Calculated properties

HSE06@PBE run on PbCdSe2 (space group No. 186), (10-10) facet, 3.7 Å film finished: calculated smallest direct gap = 2.228 eV
r²SCAN run on MgCu2SiSTe3 (space group No. 8) finished: volume = 25.2 Å³/atom
HSE06 run on ordered Hf0.5Zr0.5STe, neutral Te-site vacancy in a sheet, 36-atom cell (remark: doubtful) finished: ionization potential = 4.89 eV
LDA run on WMo2VSe8 (space group Pmm2) finished: density of states within about 0.4 eV of the Fermi level = 0.362 states/eV per atom
PET-MAD-S 1.6 (machine-learned potential) run on AuSbS2 (space group No. 2), (0 0 1) facet, 11.9 Å film finished: surface energy = 0.20 J/m2
r2SCAN+SOC run on Rh6Zn5B (space group Immm), (001) surface, 6.1 Å film finished: surface energy = 1.75 J/m2
r²SCAN run on magnesium boronitride (space group No. 123), Au at the Mg position (5-fold site), 1 in 24 (remark: doubtful) finished: net spin moment of the cell = 1 μB
r²SCAN run on Pt5Au (space group No. 123), (1 1 0) facet, 3.9 Å film (remark: doubtful) finished: density of states within about 0.2 eV of the Fermi level = 1.438 states/eV per atom
r²SCAN run on RhPt3In (space group No. 63), (0 0 1) facet, 7.9 Å film finished: mean distance to the nearest neighbour = 2.734 Å, distance between the film's outermost nuclei = 6.404 Å, shortest distance between two atoms = 2.702 Å
HISS run on MgZn2P2 (space group No. 164), (11-20) facet, 5.9 Å film finished: electron affinity = 3.97 eV
HSE06+D3 run on Te2O3F2 (space group No. 2) finished: lattice constant a = 5.225 Å, lattice constant b = 6.234 Å, lattice constant c = 6.984 Å [measured: a = 5.153, b = 6.257, c = 6.888 Å (single crystal, single-crystal X-ray diffraction, on the paper's own axes)]
PBEsol run on Ni3GeSi, (11-20)-cut slab, about 8 Å thick (on the ordered crystal's own axes), with Ti for the outermost Ge finished: mean distance to the nearest neighbour = 2.305 Å, height between the outermost atoms = 6.066 Å, distance from a replaced site to the nearest atom of the rest of the film = 2.439 Å